First-principles data

r2SCAN+U predicts that Ba8Y4CuW3O24 (I4/mmm) has a largest atomic moment of 0.71 μB, a magnetisation of 0.00 T and a lead of parallel spins over the best other order of -8 meV per magnetic atom.
Boltzmann equation in r2SCAN predicts that orthorhombic Ru2Sn3 has a share of the lattice thermal conductivity that is tunnelling between modes at 300 K by the Boltzmann equation in r2SCAN of 28.15 % and a mean width of the phonons, as a share of their frequency, at 300 K by the Boltzmann equation in r2SCAN of 1.74 %.
strained cells' stresses (r2SCAN+rVV10) predicts that La3AgSnS7 (P63) has a longitudinal modulus, as AMSET was given it of 106 GPa.
r2SCAN meta-GGA predicts that orthorhombic NaBaSi (Cmcm) has a resistivity at 300 K of a square wire 8 nm wide in r2SCAN, with any correction for spin-orbit coupling of 29.7 μΩ cm, a Drude lifetime of the electrons at 300 K in r2SCAN, with any correction for spin-orbit coupling of 21.6 fs, a phonon-limited resistivity at 77 K by Ziman's formula in r2SCAN, with any correction for spin-orbit coupling of 4.12 μΩ cm, a plasma energy in r2SCAN, with any correction for spin-orbit coupling of 3.11 eV, a rise of the phonon-limited resistivity with temperature at 300 K in r2SCAN, with any correction for spin-orbit coupling of 0.357 % per K and a ratio of the highest to the lowest resistivity by direction in r2SCAN, with any correction for spin-orbit coupling of 24.40.
r2SCAN+U predicts that the (20-1) surface of Ca2W3O8 (Cm) (remark: perhaps lowered by a distortion) has a surface energy of 1.23 J/m2.
r2SCAN meta-GGA predicts that rhombohedral Zn3BeSe4 (R3m) has a bulk modulus of 68 GPa.
r2SCAN meta-GGA predicts that cubic Zn4B6O13 (I-43m) has a net magnetic moment of 0.00 μB/atom.
DFT (PBEsol) gives trigonal InSn2Te3 (P-3m1) a bulk modulus of 47 GPa.
r2SCAN+DMFT at 600 K with no U on the anions predicts that orthorhombic TiIrO4 (Cmmm) has a weight of the conductivity under 0.5 eV by DMFT, as a share of the bands' of 90 %, a daylight transmittance of a 10 nm film by DMFT of 70 %, a solar absorptance of a metal's flat surface by DMFT of 72 %, an absorption coefficient at 633 nm by DMFT of 5.2 per μm, a reflectance at 633 nm by DMFT of 18 % and a paramagnet's gap in DMFT's optics of 0.0 eV.
DFT (PBEsol) gives hexagonal SrAg4Cd (11-21) (P-6m2) a surface energy of 0.83 J/m2.
a fit to the RPA's screening (on r2SCAN's bands) predicts that rhombohedral Sb2TeBr (R-3m) has an inverse range of the screening of 1.14 Å⁻¹.
HSE06 with independent particles predicts that tetragonal GdSeF (P4/nmm) has an electronic permittivity by independent particles on HSE06's bands of 5.88 and an absorption coefficient at 248 nm on HSE06's bands of 50.40 per μm.
HSE06 hybrid DFT predicts that monoclinic CsO3 (P2_1/c) has a calculated band gap of 3.25 eV.
DFT-LDA gives orthorhombic WMo2NiB3 (Cmcm) a shear modulus of 211 GPa and a Young's modulus of 527 GPa.
the bands' velocities (r2SCAN, with PBEsol's spin-orbit correction) gives Hf2Ta2C3 (R-3m) (spin-orbit: if heavy) a plasma energy in r2SCAN, with any correction for spin-orbit coupling of 3.72 eV.
Meep, on r2SCAN with the gap of HSE06 gives trigonal SnAs4S7 (P-3m1) a wire-grid extinction ratio at 193 nm of 9.3 dB and a wire-grid transmittance at 193 nm of 25 %.
r2SCAN+rVV10 predicts that AlSiO3 (P-31m) has a formation energy of -2.98 eV/atom.
HSE06 hybrid DFT gives trigonal CaMg2N2 (P-3m1) a volume of 13.0 Å³/atom.
r2SCAN meta-GGA gives monoclinic MgTeO4 (P2_1/c) (temperature: 300) a lattice thermal conductivity in its best direction at 300 K by the Boltzmann equation in r2SCAN of 25.18 W/(m K), a mean lattice thermal conductivity with one isotope of each element at 300 K by the Boltzmann equation in r2SCAN of 19.25 W/(m K), a share of the heat-carrying phonons' scattering that is by four-phonon collisions at 300 K by the Boltzmann equation in r2SCAN of 3.0 %, a free path beyond which half of the heat is carried at 300 K by the Boltzmann equation in r2SCAN of 51.6 nm, a lattice thermal conductivity along a at 300 K by the Boltzmann equation in r2SCAN of 13.98 W/(m K) and a lattice thermal conductivity along b at 300 K by the Boltzmann equation in r2SCAN of 17.35 W/(m K).
r2SCAN meta-GGA predicts that hexagonal GaZr3N2 (P6_3/mmc) has a shear modulus of 114 GPa and a Young's modulus of 283 GPa.
r2SCAN meta-GGA predicts that cubic CsNbN2 (Fd-3m) has a formation energy of -1.00 eV/atom.
r2SCAN meta-GGA gives cubic Sn3Te4 (310) (Pm-3m) (remark: perhaps lowered by a distortion) a surface energy of 0.08 J/m2.
QSGW gives SrCaPb (Pnma) a calculated band gap of 0.73 eV.
AMSET without the carriers' screening of phonons (r2SCAN's bands fitted to HSE06's, with spin-orbit coupling) gives Mg4Se3S (R3m) a mobility of holes at 600 K by AMSET of 3 cm²/(V s), a peak power factor with holes at 600 K by AMSET of 4.3 μW/(cm K²), a Seebeck coefficient with 10¹⁹ holes per cm³ at 600 K by AMSET of 436 μV/K, a peak figure of merit with holes at 600 K for an assumed lattice of 0.19, a mobility of holes at 600 K by AMSET along the second-best axis of 5 cm²/(V s) and a rate at which polar phonons scatter holes in the pure crystal at 600 K of 272.4 per ps.
Meep, on r2SCAN gives trigonal Bi2Te (P-3m1) (gap: HSE06, wavelength: 193, period: 100, width: 30, height: 150) a wire-grid extinction ratio at 193 nm of 13.7 dB and a wire-grid transmittance at 193 nm of 25 %.
r2SCAN+rVV10 predicts that HgGeSe (Cmme) has a volume of 23.7 Å³/atom.
HSE06 hybrid DFT gives monoclinic HgGa4P4Se (Cm) a calculated least direct gap of 2.00 eV, a calculated band gap with spin-orbit coupling of 1.95 eV, a density of 5.19 g/cm³ and an energy above competing phases of 22 meV/atom.
r2SCAN+rVV10 gives thiospinel CuIr2S4 a density of 8.09 g/cm³, an energy above competing phases of -15 meV/atom, a cohesive energy of 5.01 eV/atom and a states at Fermi level of 0.54 per eV per atom. In the lab, CuIr2S4 (Fd-3m) shows a density of 7.84 g/cm³ (cuproiridisite).
r2SCAN+DMFT at 600 K with no U on the anions gives tetragonal CaMnTe2 (P-4m2) a photon energy at which an insulator's absorption reaches 5 per μm by DMFT of 2.9 eV, a solar absorptance of a 200 nm film by DMFT of 12.2 %, an absorption coefficient at 633 nm by DMFT of 0.0 per μm, a reflectance at 633 nm by DMFT of 17 % and a gap of the paramagnet in DMFT's optics of 2.3 eV.
r2SCAN+U predicts that hollandite-type MnO2 has a volume of 11.3 Å³/atom. In experiments on it, the volume is 11.43 Å³/atom (diffraction).
r2SCAN meta-GGA gives hexagonal PaPt3 (10-12) (P6_3/mmc) a work function of 4.60 eV.
r2SCAN meta-GGA gives ZrSiS (P4/nmm) (no spin) a formation energy of -1.36 eV/atom.